compound	space group	case	functional	remark	result	observed
Ag2LaInSi	I4mm	-	HSE	-	calculated bandgap energy 0.0 eV	-
CrRu2Si	R-3m	-	HSE	-	atomic volume 13 Å³/atom	-
silver aluminum ditelluride	#31	-0.8% (100) biaxial strain	SCAN+rVV10	-	atomic volume 30 Å³/atom	unstrained AgAlTe2 (I-42d): volume = 29.31 Å³/atom (diffraction)
CsAgPbF$_6$	#149	-	GGA-PBEsol	-	m$_e$* 1.03 m_e	-
zinc-blende BeSe	F-43m	at 20 GPa	r²SCAN+D4	-	mean high-frequency relative permittivity 5.874; n$_∞$ (orientational average) 2.424; birefringence (n$_e$ − n$_o$) 0.000	BeSe (F-43m) at ambient pressure: electronic permittivity = 6.1
Mg$_3$Zn$_3$GeO$_8$	#12	-	DD-RSH-CAM	-	calculated bandgap energy 6.0 eV	-
Sr$_3$STe$_2$	#164	-	GGA-PBEsol	-	m$_e$* 0.36 m_e	-
Sc$_2$SnGeO$_7$	#8	-	r²SCAN	-	m$_e$* 0.52 m_e	-
CuAsTe	#164	-	DFT-LDA	without LO-TO splitting	maximum zone-center phonon frequency (no LO-TO splitting) 253 cm^-1	-
HgIn$_4$P$_4$Se	#160	-	HSE	-	calculated bandgap energy 1.0 eV	-
SrMg5As4	P-3m1	-	GGA-PBEsol	-	lowest ω$_{opt}$(Γ) (< 0 if imaginary) 63.36 cm^-1	-
LiAgS	#67	-	AM05	-	calculated lowest direct band-gap energy E$_{dir}$ 2.382 eV	-
In$_2$Ga$_4$AlN$_7$	#44	-	HSE	-	calculated bandgap energy 1.9 eV	-
Cu$_2$ZnSiSSe$_3$	#8	+1.6% (001) biaxial strain	HSE	-	atomic volume 21 Å³/atom	-
Ca$_2$PtPd	#123	-	GGA-PBEsol	-	room-temperature resistivity 7 micro-ohm cm	-
Rb$_3$At$_2$IBr$_3$Cl$_3$	#8	-	r²SCAN	-	calculated bandgap energy 2.1 eV	-
SrSnHgO$_2$Cl$_2$	#8	-	r²SCAN	-	atomic volume 22 Å³/atom	-
Cd$_2$Mg$_5$S$_7$	#160	-	GGA-PBEsol	-	second-order elastic constant C$_{13}$ 40.45 GPa; second-order elastic constant C$_{33}$ 93.75 GPa; second-order elastic constant C$_{44}$ 15.52 GPa; Hill-averaged Poisson ratio 0.361; longitudinal sound speed in the polycrystalline material 5.309 km s⁻¹; aggregate shear-wave velocity V$_S$ 2.473 km s⁻¹	-
Y$_2$MoAl$_3$	#166	-	PET-OMat-S (machine-learned potential)	-	formation energy from the elements -0.4 eV atom⁻¹	-
MoAu$_2$	#15	-	MACE-MPA-0 (machine-learned potential)	without LO-TO splitting	maximum zone-center phonon frequency (no LO-TO splitting) 169 cm^-1	-
SrZn$_2$Al$_2$	#139	-	GGA-PBEsol	-	DOS near E$_F$ (about ±0.2 eV) 0.364 states/eV per atom; polarization-averaged intraband plasma energy 5.962 eV; ħω_p,ab 6.144 eV; intraband plasma energy for polarisation parallel to the c axis 5.581 eV; direction-averaged ρλ 12.27 10⁻¹⁶ Ω m²; ρ$_{0λ}$ within the basal plane 11.47 10⁻¹⁶ Ω m²	-
AgSi$_2$P$_3$	#44	-	PET-OMat-S+D3(BJ) (machine-learned potential)	-	lowest ω$_{opt}$(Γ) (< 0 if imaginary) 60.40 cm^-1	-
CaNbNO$_2$	#108	-	r²SCAN	-	calculated bandgap energy 1.8 eV	CaNbNO2 (perovskite, Pnma): band gap = 2.0 eV
A15 Cr$_3$Ge	-	-	r²SCAN	-	formation energy from the elements 0.1 eV atom⁻¹	-